## orthorhombic Na2HgPb (space group No. 63)
r2SCAN+rVV10 results
bulk modulus: 21 GPa

## tetragonal SrIr4B4 (space group No. 86)
r2SCAN results
bulk modulus: 229 GPa

## cubic Ba4Sb3 (space group No. 220)
r2SCAN+rVV10 results
bulk modulus: 31 GPa

## hashemite (barium chromate)
r2SCAN results
bulk modulus: 55 GPa
measured: bulk modulus = 53 GPa (high-pressure X-ray diffraction in methanol-ethanol)

## monoclinic Gd8Nb7O28(PO4) (space group No. 5)
r2SCAN results
bulk modulus: 143 GPa

## orthorhombic Ba3Ti2O7 (space group No. 42)
r2SCAN results
bulk modulus: 101 GPa

## CuZn3 (space group P63/mmc)
r2SCAN results
bulk modulus: 117 GPa

## orthorhombic Zr3AuN (space group No. 63)
r2SCAN results
bulk modulus: 163 GPa

## tetragonal ZrPt5Si (space group No. 123)
r2SCAN results
bulk modulus: 236 GPa

## orthorhombic BaTiGeSi2O9 (space group No. 40)
r2SCAN results
bulk modulus: 115 GPa

## L21 Ni2NbGa
r2SCAN+rVV10 results
bulk modulus: 209 GPa

## monoclinic Dy5SiS5 (space group No. 12)
r2SCAN results
bulk modulus: 76 GPa

## cubic SrLa2O4 (space group No. 227)
r2SCAN+rVV10 results
bulk modulus: 97 GPa

## 3R-silver ferrite
r2SCAN+U results
bulk modulus: 149 GPa

## monoclinic Rb2TeSe4 (space group No. 12)
r2SCAN results
bulk modulus: 17 GPa

## dolomite-type SrSn(BO3)2 (space group R-3)
r2SCAN+rVV10 results
bulk modulus: 122 GPa